First-principles data

PBE+U gives LiFeS2O8 [C2/m] a highest spin moment of any atom of 4.257 Bohr magnetons. Experiment gives LiFeS2O8 (P21/c) an ordered moment of 4.33 μB (for Fe, 1.85 K, neutron powder diffraction). HSE predicts that a free-standing 2D crystal of HfSSe has a theoretical band gap Eg of 1.64 eV. GGA-PBEsol gives copper indium oxide [P3m1] (+1% uniaxial deformation along [0001]) a V/N of 13.7 Å3/atom. As measured, unstrained CuInO2 (R-3m) has a volume of 13.60 Å³/atom (diffraction). PET-OMat-S (machine-learned potential) gives KCo2SbAs [I4mm] a V/N of 21.6 Å3/atom. DFT-LDA predicts that CuSb4AlTe8 [C2/m] (-1% uniaxial deformation along [010]) has a theoretical band gap Eg of 0.00 eV. BLYP gives InGaScAlO6 [Cm] (+2.4% biaxial strain parallel to (001), zero out-of-plane strain) a theoretical band gap Eg of 1.90 eV. PET-OMat-S (machine-learned potential) predicts that beta-indium(II) selenide (remark: doubtful: it includes the strain energy of another functional's geometry) has a relative energy E_rel (reference: R3m structure) of -2.36 meV atom⁻¹. MACE-MPA-0 (machine-learned potential) predicts that ordered Sn0.25Ge0.25Si0.5O2 [Cmm2] has a V/N of 9.5 Å3/atom. GGA-PBE predicts that alpha-scandium has a V/N of 24.6 Å3/atom. In the lab, it shows a volume of 24.97 Å³/atom (diffraction). revPBE+D3(BJ) gives MgSnO2 [P21/m] (+1% uniaxial deformation along [010]) a reciprocal of the direction-averaged inverse hole effective mass of 1.129 m₀, a strain energy of 0.210 meV atom⁻¹ and a uniaxial stress (tension positive) of 0.538 GPa. GGA-PBEsol gives PbCdSSe [R3m] (P = 4 GPa) a V/N of 22.7 Å3/atom. r²SCAN gives C5Si [P3m1] (+1.5% equibiaxial strain in (0001)) a V/N of 7.4 Å3/atom. r²SCAN predicts that a free-standing 2D crystal of Sb2Se2Te (remark: doubtful) has a valence band maximum below the vacuum level of 5.18 eV. GGA-PBE gives Zr3Sn3N8 [R3] (remark: doubtful) a reciprocal of the direction-averaged inverse hole effective mass of 2.699 m₀. WC predicts that a sheet of Bi4Se3Te3 has a theoretical minimum direct energy gap of 1.121 eV. r²SCAN predicts that Li2MoNi3O8 [P63mc] has a highest spin moment of any atom of 1.160 Bohr magnetons. GFN1-xTB (tight binding) predicts that zinc-blende GaAs [F-43m] (+2% biaxial strain in the (110) plane) has a V/N of 24.8 Å3/atom. In experiments on unstrained GaAs (F-43m), the volume is 22.59 Å³/atom (diffraction). PW91 gives Ni4FePt3 [I4/mmm] (remark: doubtful) a spin polarization around the Fermi energy of -55.91 %. r²SCAN predicts that MnP-type nickel monosilicide (P = 12 GPa) has a unit-cell parameter a of 5.021 angstrom, a b lattice parameter of 3.304 angstrom, a c lattice constant of 5.407 angstrom, a theoretical density of 6.427 g/cm3, an average nearest-neighbor distance of 2.233 angstrom and a shortest Si–X distance (X in the first shell) of 2.233 angstrom. As measured, NiSi (Pnma) has a = 5.182, b = 3.334, c = 5.619 Å (powder X-ray diffraction, on the paper's own axes). As measured, NiSi (orthorhombic, Pnma) at ambient pressure has a density of 5.92 g/cm³ (theoretical density). PBE0@PBE predicts that ordered Sn0.5Ge0.5Se0.5Te0.5 [R3m] (-0.5% equibiaxial strain in (11-20)) has a theoretical minimum direct energy gap of 1.042 eV. GGA-PBEsol predicts that ordered InAl0.5Ga0.5O3 [R3] (shear strain of +2.25% between the [1-100] and [0001] directions) has an average nearest-neighbor distance of 1.954 angstrom, a shortest Al–X distance (X in the first shell) of 1.884 angstrom and a maximum first-shell Al–neighbour separation r_max of 2.016 angstrom. GGA-PBE gives CuAu-I ordered In0.5Ga0.5As [P-4m2] (remark: without LO-TO splitting) a highest phonon wavenumber at q = 0 (without LO–TO splitting) of 229 1/cm. MACE-MPA-0+D3(BJ) (machine-learned potential) gives Al7As4Sb3 [R3m] (-4.5% equibiaxial strain in (0001)) a V/N of 23.7 Å3/atom. PET-MAD-S 1.6 (machine-learned potential) gives V4C3Si [P63/mmc] (remark: without LO-TO splitting) a highest phonon wavenumber at q = 0 (without LO–TO splitting) of 705 1/cm.